{"compound": "O4 V1 W1", "space_group": "P2_1/c, monoclinic", "system": "AFM stacking of FM (001) layers", "method": "LDA+U", "calculated energy gap [eV]": 0.00}
{"compound": "C5 Ta2 V3", "space_group": "P-6m2, hexagonal", "method": "SevenNet-l3i5 (machine-learned potential)", "Voigt–Reuss–Hill shear modulus [GPa]": 126.4, "modulus of elasticity (Hill average) [GPa]": 328.0, "elastic stiffness constant C11 [GPa]": 431.0, "elastic stiffness constant C12 [GPa]": 201.0, "elastic stiffness constant C13 [GPa]": 123.3, "elastic stiffness constant C33 [GPa]": 699.8}
{"compound": "Ni1 Zn1 Zr6", "space_group": "Pm-3, cubic", "system": "ε_[111] = -1.6%, uniaxial", "method": "PET-MAD-S 1.6 (machine-learned potential)", "V/N [Å^3/atom]": 20.1}
{"compound": "Mo1 O9 Re2", "space_group": "Cmmm, orthorhombic", "method": "PBEsol", "V/N [Å^3/atom]": 14.6}
{"compound": "Li2MnV3O8", "space_group": "R3m", "system": "at 2 GPa, started as R3", "method": "AM05+U", "magnetic moment [Bohr magnetons per atom]": 0.57}
{"compound": "Hf2 O10 Zr3", "space_group": "C2/m, monoclinic", "system": "strained +1.5% in shear between [001] and [010]", "method": "r²SCAN", "strain energy [meV atom⁻¹]": 0.557, "τ [GPa]": 1.099}
{"compound": "Ge3 Ni4 Si1", "space_group": "Pm, monoclinic", "system": "under biaxial strain of -1% in the (001) plane", "method": "PET-MAD-S 1.6 (machine-learned potential)", "V/N [Å^3/atom]": 12.9}
{"compound": "Pb3 Si1", "space_group": "P3m1, trigonal", "method": "WC", "density of states N(E) averaged over approximately EF ± 0.2 eV [states/eV per atom]": 0.405}
{"compound": "Ag2TaNbO6", "space_group": "R-3", "method": "PBE", "CBM effective mass [m_e]": 0.47}
{"compound": "In4 Li5", "space_group": "P-3m1, trigonal", "system": "ε_[11-20] = +2.4%, uniaxial", "method": "revTPSS", "density of states N(E) averaged over approximately EF ± 0.2 eV [states/eV per atom]": 0.171}
{"compound": "Al2 Bi1 O6 Ti1", "space_group": "R3, rhombohedral", "method": "PBE", "highest spin magnetic moment among all atomic sites [Bohr magnetons]": 1.039}
{"compound": "GaSb (gallium antimonide)", "system": "ε_[111] = +2%, uniaxial", "method": "LDA", "remark": "without LO-TO splitting", "highest phonon wavenumber at q = 0 (without LO–TO splitting) [cm⁻¹]": 227, "observed": "GaSb (F-43m): highest zone-centre phonon 226 cm⁻¹ (by Raman scattering, on a bulk sample)"}
{"compound": "Y2InGaO6", "space_group": "P-6m2", "method": "PBEsol", "directional harmonic mean hole mass ⟨1/mh*⟩⁻¹ [m_e]": 1.152}
{"compound": "Co1 Fe9 Pt2", "space_group": "P4/mmm, tetragonal", "method": "PBE", "density ρ [g cm⁻³]": 10.47, "mean distance to the closest neighbouring atom [angstrom]": 2.518, "cell parameter a [angstrom]": 4.074, "c-axis length [angstrom]": 9.094, "Co-site bond length averaged over the 12 nearest neighbours [angstrom]": 2.607}
{"compound": "C1 N3 Ti4", "space_group": "Cmmm, orthorhombic", "system": "ε_[001] = +0.8%, uniaxial", "method": "GFN1-xTB (tight binding)", "strain energy [meV atom⁻¹]": 0.602, "uniaxial tensile stress (negative in compression) [GPa]": 2.328}
{"compound": "LaCuOSe (lanthanum copper oxyselenide)", "space_group": "P4/nmm, tetragonal", "system": "under biaxial strain of -2.4% in the (001) plane", "method": "PBEsol", "calculated min. direct gap [eV]": 1.486, "observed": "unstrained LaCuOSe (tetragonal, P4/nmm): band gap 2.82 eV (direct)"}
{"compound": "SrAl2PbO6", "space_group": "P4/mmm", "method": "r²SCAN", "cell parameter a [angstrom]": 3.788, "c-axis length [angstrom]": 7.479, "density ρ [g cm⁻³]": 6.882, "mean distance to the closest neighbouring atom [angstrom]": 2.034, "shortest Pb–neighbor distance in the first coordination shell [angstrom]": 2.609, "largest Pb–ligand distance in the first coordination shell [angstrom]": 2.679}
{"compound": "Cu2GaAlS4", "space_group": "I-4", "system": "+2.25% biaxial strain in the (001) plane, other dimensions held", "method": "vdW-DF2", "CBM effective mass [m_e]": 0.15}
{"compound": "Mo1 Nb1 S8 W2", "space_group": "P-6m2, hexagonal", "method": "GFN1-xTB (tight binding)", "remark": "doubtful: it relaxed to a cell whose proportions differ from the given one's by over 8%", "elastic stiffness constant C33 [GPa]": 87.93, "elastic stiffness constant C44 [GPa]": 7.18, "ν_VRH": 0.299}
{"compound": "Mg5ZnSe6", "space_group": "Cmmm", "method": "PBE", "V/N [Å^3/atom]": 20.7}
{"compound": "Mo1 N2 Zr1", "space_group": "P-3m1, trigonal", "method": "r²SCAN", "V/N [Å^3/atom]": 11.1}
{"compound": "Gd1 K1 Ru2 S6", "space_group": "P4/mmm, tetragonal", "method": "PBE", "V/N [Å^3/atom]": 20.3}
{"compound": "Al2 Ga1 In1 N4", "space_group": "Pm, monoclinic", "method": "r²SCAN", "cell parameter a [angstrom]": 5.242, "lattice constant b [angstrom]": 3.214, "c-axis length [angstrom]": 11.22, "density ρ [g cm⁻³]": 5.173, "mean distance to the closest neighbouring atom [angstrom]": 1.920, "lattice angle β of the conventional cell [°]": 90.05}
{"compound": "Pt1 Rb2 S2", "space_group": "Immm, orthorhombic", "system": "ε_[100] = -2.4%, uniaxial", "method": "PBE", "remark": "without LO-TO splitting", "highest phonon wavenumber at q = 0 (without LO–TO splitting) [cm⁻¹]": 336}
{"compound": "Co (cobalt)", "space_group": "Fm-3m, cubic", "method": "rSCAN", "magnetic moment [Bohr magnetons per atom]": 1.83, "observed": "saturation moment per atom 1.7 μB (fcc, approximate value)"}
{"compound": "1T-tin(IV) selenide", "space_group": "P-3m1, trigonal", "system": "under biaxial strain of -1.2% in the (0001) plane", "method": "LDA+SOC", "calculated min. direct gap [eV]": 0.851, "observed": "unstrained SnSe2 (CdI2 type (C6), P-3m1): smallest direct gap 1.62 eV (direct transition, optical absorption)"}
{"compound": "InAlN2", "space_group": "I-42d", "method": "MACE-MPA-0+D3(BJ) (machine-learned potential)", "V/N [Å^3/atom]": 12.6}
{"compound": "Mo2 Se3 Te1", "space_group": "Imm2, orthorhombic", "method": "r2SCAN+D3(BJ)", "directional harmonic mean hole mass ⟨1/mh*⟩⁻¹ [m_e]": 1.094}
{"compound": "MgZnAl4O8", "space_group": "F-43m", "system": "+1.5% biaxial strain in the (111) plane", "method": "rigid-ion Morse (force field)", "strain energy [meV atom⁻¹]": 5.427, "average in-plane normal stress (+ tensile, − compressive) [GPa]": 6.085}
{"compound": "H2Zn2SiO5", "space_group": "Imm2", "method": "MACE-MPA-0 (machine-learned potential)", "V/N [Å^3/atom]": 12.0, "observed": "volume 11.48 Å³/atom (diffraction)"}
{"compound": "Al1 Ga3 Sb4", "space_group": "R3m, rhombohedral", "method": "LDA", "cell parameter a [angstrom]": 4.301, "c-axis length [angstrom]": 42.04, "density ρ [g cm⁻³]": 5.351, "mean distance to the closest neighbouring atom [angstrom]": 2.626, "shortest Al–neighbor distance in the first coordination shell [angstrom]": 2.638, "largest Al–ligand distance in the first coordination shell [angstrom]": 2.654}
{"compound": "Al1 C4 Cr6 Si1", "space_group": "P-6m2, hexagonal", "method": "PET-OMat-S (machine-learned potential)", "remark": "without LO-TO splitting", "highest phonon wavenumber at q = 0 (without LO–TO splitting) [cm⁻¹]": 717}